DFT results

With r2SCAN, we obtain for Ta$_2$Hf$_5$ in I4/mmm (remark: without LO-TO splitting) a highest zone-center phonon of 159 cm⁻¹.

Calculations on H2Hg2O3 in P-3m1 with HSE06+D3(BJ) yield an elastic constant C11 of 94.41 GPa, an elastic constant C12 of 68.92 GPa, an elastic constant C13 of 32.92 GPa, an elastic constant C33 of 76.32 GPa and an elastic constant C44 of 0.20 GPa.

Calculations on ordered Hf$_{0.5}$Zr$_{0.5}$GeO$_4$ in Cm with r2SCAN yield a formation energy of -2.70 eV per atom.

Calculations on Ti$_2$Ge$_5$C$_7$ in R3m (+1.2% isotropic strain within the (0001) plane) with rev-vdW-DF2 yield a calculated smallest direct gap of 1.524 eV.

With HSE06, we obtain for ZrN in P$\bar{6}$2m a density of states within about 0.2 eV of the Fermi level of 0.533 states/eV per atom.

With PET-OMAD-S (machine-learned potential), we obtain for 4H-SiC in P63mc (at 2.5 GPa) (remark: without LO-TO splitting) a highest zone-center phonon of 911 cm⁻¹. As measured, SiC (3C (zinc blende), F-43m) at ambient pressure has a highest zone-centre phonon of 797.5 cm⁻¹ (292 K, FTIR reflectance).

Calculations on Mo$_2$Cr$_3$Fe in R$\bar{3}$m (at a pressure of 8 GPa) with r2SCAN yield a volume of 12.3 Å³ per atom.

Calculations on Cs$_2$PdS$_2$ in Immm with r2SCAN yield a hole mass (harmonic mean over directions) of 1.237 m_e.

Calculations on MgRh5 in R32 (+2.4% biaxial strain in the (0001) plane, other dimensions held) with PBEsol yield a density of states within about 0.2 eV of the Fermi level of 1.513 states/eV per atom, an energy relative to the unstrained cell of 24.36 meV/atom and a mean in-plane stress, positive in tension of 10.83 GPa.

Calculations on ordered NbZr$_{0.5}$Ti$_{0.5}$N$_2$ in P3m1 with PBEsol yield a calculated band gap of 0.00 eV.

Calculations on HfCoP in P-62m with PBEsol yield a lowest optical phonon at the zone centre (negative if imaginary) of 122.8 cm⁻¹.

With r2SCAN, we obtain for V$_4$Fe$_3$W in Im$\bar{3}$m (remark: doubtful) a magnetic moment of 0.28 μB per atom.

Calculations on MgSeO$_4$ in Pmn2$_1$ with PET-OMAD-S (machine-learned potential) yield a volume of 11.8 Å³ per atom.

With PBEsol, we obtain for InGa$_2$Al$_3$P$_6$ in Pmm2 a hole mass (harmonic mean over directions) of 0.370 m_e, a shear modulus (Hill average) of 45.09 GPa, a Young's modulus (Hill average) of 114.4 GPa, a Poisson's ratio (Hill average) of 0.269 and a Vickers hardness (empirical estimate) of 6.808 GPa.

With PBEsol, we obtain for NaLi$_5$Cl$_3$Br$_3$ in P1 a calculated band gap of 4.76 eV.

With HSE06, we obtain for EuB$_2$ in I4/mmm (lattice parameters set to EuC$_2$ values) a density of states within about 0.2 eV of the Fermi level of 0.392 states/eV per atom, a spin polarisation near the Fermi level of 12.56 % and a largest spin moment on one atom of 6.341 μB.